Computed values

r²SCAN+rVV10 gives Rb4OI (#129) an energy of formation of -1.13 eV/atom.
HSE06 gives calcium magnesium metasilicate diopside a computed band gap of 7.01 eV.
r2SCAN gives Th3NiSi2 (Pnma) a volume of 23.5 Å³/atom.
r2SCAN gives cubic copper nitride a density of 6.25 g/cm³ and a cohesive energy of 3.88 eV/atom. In experiments on it, the density is 5.84 g/cm³ (298 K).
r2SCAN predicts that monoclinic thorium dicarbide has a volume of 15.7 Å³/atom. As measured, ThC2 (C2/c) has a volume of 14.69 Å³/atom (diffraction).
r2SCAN predicts that the (114) surface of Cu4ZrS4 (I-42m) has a surface energy of 0.08 J/m2.
r2SCAN predicts that CaMnGe (#129) has a density of 4.34 g/cm³, an energy above competing phases of -94 meV/atom and a cohesive energy of 3.69 eV/atom.
r²SCAN+U (on a learned potential's structures, which DFT didn't relax again where its forces were small, with any size correction from that potential's own relaxations) predicts that Nb4VO12 (#1) has a migration barrier for interstitial Cu along the easiest path of 1.155 eV.
HSE06 gives CuPt-ordered GaAlAs2 a computed least direct gap of 1.69 eV, a density of 4.46 g/cm³ and an energy above competing phases of 3 meV/atom.
r²SCAN+rVV10 predicts that ErAsTe (#62) has a bulk modulus of 75 GPa.
r2SCAN predicts that Mn10Si3Sb3 (#189) has a largest atomic moment of 3.55 μB, a magnetisation of 1.48 T, a size of the spin polarisation at Fermi level of 24 % and a lead of parallel spins over the best other order of 22 meV per magnetic atom.
r²SCAN+rVV10 gives Zr2SiAsSe2 (#115) a volume of 19.0 Å³/atom.
PBEsol gives a NbGe(1 1 0) slab (#198) a work function of 4.68 eV.
r²SCAN+rVV10 predicts that a Zn4SeS3(1 1 0) slab (#215) has a surface energy of 0.65 J/m2.
HSE06 predicts that Tl2P2S6 (Immm) has a computed least direct gap of 2.74 eV and a computed band gap with spin-orbit coupling of 2.74 eV.
r²SCAN+rVV10 predicts that Sc5Sb4Se (#71) has an elongation of the equilibrium shape of 1.01, a flatness of the equilibrium shape of 1, a mean surface energy of the equilibrium shape of 0.689 J/m², a formation energy of a 5 nm particle of -1.119 eV per atom and a sphericity of the equilibrium shape of 0.81.
r²SCAN+U gives In3VO6 (#148) a density of 6.58 g/cm³ and an energy above competing phases of 31 meV/atom.
r²SCANh predicts that Sr4ZrSn5O16 (#8) has a volume of 15.5 Å³/atom.
r2SCAN gives a single zinc impurity atom in Ta4SiC2 (#63) a heat of solution of Zn of 0.29 eV, a heat of solution of Zn at saturation of 0.29 eV and a change of volume by one atom of Zn of 1.0 Å³.
r²SCAN+rVV10 predicts that MgCdS2 (#166) has an energy of formation of -1.20 eV/atom.
HSE06 predicts that maleevite (BaSi2B2O8) has a computed least direct gap of 7.55 eV.
r2SCAN gives a PtAg6(11-20) slab (#166) a surface energy of 1.02 J/m2.
r2SCAN gives a LiNiSb2(10-12) slab (#164) (nonmagnetic calculation) a surface energy of 0.60 J/m2.
r²SCAN+rVV10 predicts that Ca3Ni8In4 (#186) has a computed band gap of 0.00 eV.